cubic perovskite lead titanate, optimized from Pm-3m input geometry; DFT-r2SCAN; formation energy -2.56 eV per atom; vs measured: PbTiO3 (P4mm): formation enthalpy = -1194 kJ/mol (298 K, Kubaschewski's thermochemical tables)
Ta3Co3Ge2Si (space group P-6); WC (remark: doubtful: it includes the strain energy of another functional's geometry); formation energy -0.48 eV per atom
WAs (space group I4_1md); DFT (LDA); formation energy 0.08 eV per atom
wurtzite AlSb (space group P63mc); DFT-PBEsol; formation energy -0.12 eV per atom; vs measured: AlSb (F-43m): formation enthalpy = -12.034 kcal/mol (298 K)
MgZnTe2 (space group Cm); DFT-PBEsol; formation energy -0.59 eV per atom
MoNb (space group P4/mmm); PET-OMat-S (machine-learned potential); formation energy 0.22 eV per atom
Ba3ZrPb2O9 (space group P-3m1); DFT-PBEsol; formation energy -2.33 eV per atom
Cr2FeF9 (space group Cmcm); PBE+U; formation energy -2.92 eV per atom
GaSc3O6 (space group R3); DFT-PBEsol; formation energy -3.19 eV per atom
Ag6STeCl2 (space group C2); DFT-PBE; formation energy -0.20 eV per atom
ordered Sc0.25In0.25Al0.5N (space group Pm); PET-MAD-S 1.6 (machine-learned potential); formation energy -1.22 eV per atom
TaRuCN (space group P3m1); DFT-PBEsol; formation energy -0.21 eV per atom